According to DFT-PBEsol, Heusler TiNi2Ga (space group Fm-3m) has a DOS near E_F (about ±0.2 eV) of 0.830 states/eV per atom, a Fermi-surface average of v_F of 2.852 10⁵ m/s, a Voigt–Reuss–Hill shear modulus of 58.68 GPa, a modulus of elasticity (Hill average) of 159.3 GPa, a single-crystal elastic constant C11 of 219.1 GPa and a single-crystal elastic constant C12 of 169.5 GPa.

According to r²SCAN+SOC, RuSi (space group P4/nmm, #129) has a calculated energy band gap of 0.00 eV. As measured, RuSi (P213) has a band gap of 0.26 eV (electrical transport).

According to DFT-PBEsol, CaGaAlS4 (space group Cmcm, #63) (remark: doubtful) has an orientationally averaged effective hole mass (harmonic average) of 1.319 mₑ.

According to PBEsol+D3(BJ), NaLiRb2S2 (space group C2) (remark: doubtful) has an orientationally averaged effective hole mass (harmonic average) of 0.870 mₑ.

At the DFT-HSE06 level, MgGeP2 (space group I-42d) (+2.25% shear strain between [100] and [001]) shows a calculated energy band gap of 2.07 eV. Measurements on unstrained MgGeP2 (sphalerite, F-43m) find a band gap of 2.0 eV.

According to DFT-PBEsol, BeCd3Te4 (space group I-42m) (remark: without LO-TO splitting) has a highest optical phonon frequency at Γ of 431 1/cm.

At the DFT (LDA) level, Sn2AsS (space group R-3m, #166) shows a DOS near E_F (about ±0.2 eV) of 0.511 states/eV per atom.

According to SCAN, CoSi (space group Pnma, #62) (+1.2% biaxial strain in the (001) plane) has a DOS near E_F (about ±0.2 eV) of 0.550 states/eV per atom.

According to PET-OMat-S (machine-learned potential), BeCdGe2As4 (space group I-4, #82) has a ΔE_f of -0.09 eV per atom.

At the PET-OMAD-S (machine-learned potential) level, PdNiIn2 (space group Fm-3m, #225) (remark: without LO-TO splitting) shows a highest optical phonon frequency at Γ of 160 1/cm.

At the DFT (LDA) level, NaBrF2 (space group P63/mmc, #194) shows a ΔE_f of -1.92 eV per atom.

At the N12-SX level, roquesite (CuInS2) (+1% biaxial strain in the (001) plane) shows a calculated lowest direct band-gap energy E_dir of 1.321 eV, an energy difference ΔE with respect to the unstrained lattice of 0.873 meV/atom and a mean in-plane stress (negative in compression) of 0.768 GPa. Experimentally, unstrained CuInS2 (I-42d) has a band gap of 1.55 eV (bulk).